Calculated properties

[r²SCAN] ordered Hf₀.₅Zr₁.₅Au₃In₃ (space group I-42m), under biaxial strain of -2.4% in the (001) plane, other dimensions fixed: density of states N(E) averaged over approximately EF ± 0.4 eV = 0.567 states/eV per atom, half-trace of the in-plane stress tensor (compression negative) = -7.326 GPa
[r²SCAN] ordered Na₀.₅Li₀.₅Pd₃ (space group C2/m): a-axis lattice constant = 8.867 Å, cell length b = 3.884 Å, c = 7.765 Å, density = 9.227 g cm⁻³, nearest-neighbor distance averaged over all atoms = 2.712 Å, β (conventional cell) = 115.9 deg
[r²SCAN] Bi₂AlN₃ (space group P-3m1), external pressure of 3 GPa: density of states N(E) averaged over approximately EF ± 0.2 eV = 0.133 states/eV per atom
[r²SCAN] TiGa₃ (space group Pm-3m), constrained to the ScGa₃ lattice: wavenumber of the lowest-lying optical phonon at the Brillouin zone centre (negative if imaginary) = 121.0 cm^-1
[GGA-PBE] CaAgAs (space group P-62m), (0001)-plane biaxial strain: +0.8%: cell volume per atom = 22 Å3/atom; vs observed: unstrained CaAgAs (P-62m): volume 21.32 Å³/atom (diffraction)
[PET-OMat-S (machine-learned potential)] Ni₂PdIn₃ (space group Cmmm): enthalpy of formation = -0.3 eV/atom
[r²SCAN] ReCl6 (space group R-3), at 2 GPa: calculated VBM–CBM gap = 0.0 eV
[GGA-PBEsol] SrZn₂N₂ (space group P-3m1): electron band mass = 0.08 m0
[GGA-PBE] zinc-blende gallium antimonide (space group F-43m) (remark: without LO-TO splitting): ω_max(Γ) = 208 cm^-1; vs observed: highest zone-centre phonon 226 cm⁻¹ (by Raman scattering, on a bulk sample)
[PBE+U] Cs2BaV4O12 (space group P4/mmm): net magnetization = 0.0 μ_B/atom
[GGA-PBEsol] Hf₂TiN₂O (space group I4/mmm), external pressure of 16 GPa: a-axis lattice constant = 3.081 Å, c = 12.94 Å, density = 12.13 g cm⁻³, nearest-neighbor distance averaged over all atoms = 2.134 Å, minimum distance from N to its nearest neighbors = 2.120 Å, longest center-to-vertex distance in the N coordination polyhedron = 2.200 Å
[GGA-PBE] WCoNi2Si8 (space group P4mm): density = 5.855 g cm⁻³, nearest-neighbor distance averaged over all atoms = 2.339 Å, a-axis lattice constant = 3.683 Å, c = 12.23 Å, average W-site bond length (8 nearest neighbors) = 2.613 Å
[r²SCAN+rVV10] ScInAlN₃ (space group Cm): electron band mass = 0.51 m0
[GGA-PBE] TaVO₅ (space group Pm), external pressure of 10 GPa: hole effective mass (harmonic mean over directions) = 1.768 m0
[PET-OMAD-S (machine-learned potential)] BaPbSn₂O₆ (space group P4/mmm), shear strain of +3.6% between the [110] and [001] directions: E_strain = 4.512 meV per atom, tangential stress = 2.900 GPa
[AM05] κ-carbide Fe₃AlC, (110)-plane biaxial strain: -0.75%: calculated VBM–CBM gap = 0.0 eV
[GGA-PBEsol] ruthenium monosilicide (RuSi) (space group P2₁3), constrained to the CoSi lattice: polycrystalline shear modulus in the Voigt-Reuss-Hill approximation = 208.8 GPa, E_Hill = 558.3 GPa, elastic stiffness constant C11 = 839.7 GPa, elastic stiffness constant C12 = 437.0 GPa, elastic stiffness constant C44 = 213.9 GPa
[TPSS] Ta3BC2 (space group I4/mmm), at 16 GPa: density of states N(E) averaged over approximately EF ± 0.2 eV = 0.308 states/eV per atom
[HSE] SnSSe, sheet: calculated VBM–CBM gap = 1.7 eV
[GGA-PBE] WCrO6 (space group P4/mmm): net magnetization = 0.0 μ_B/atom
[GGA-PBE] Ba2Au3Bi3O8 (space group R32): a-axis lattice constant = 9.220 Å, c = 11.34 Å, density = 9.669 g cm⁻³, nearest-neighbor distance averaged over all atoms = 2.338 Å
[PET-OMat-S (machine-learned potential)] ordered RuGe₀.₇₅Sn₀.₂₅ (space group R3): wavenumber of the lowest-lying optical phonon at the Brillouin zone centre (negative if imaginary) = 95.73 cm^-1
[GGA-PBEsol] ordered W₀.₅Mo₀.₅O₃ (space group P4cc) (remark: without LO-TO splitting): ω_max(Γ) = 1034 cm^-1
[GGA-PBEsol] body-centered tetragonal zinc oxide, external pressure of 4.5 GPa: a-axis lattice constant = 5.439 Å, c = 3.247 Å, density = 5.628 g cm⁻³, nearest-neighbor distance averaged over all atoms = 1.921 Å, minimum distance from Zn to its nearest neighbors = 1.921 Å, longest center-to-vertex distance in the Zn coordination polyhedron = 1.994 Å; vs observed: ZnO (zincite, P63mc) at ambient pressure: density 5.61 g/cm³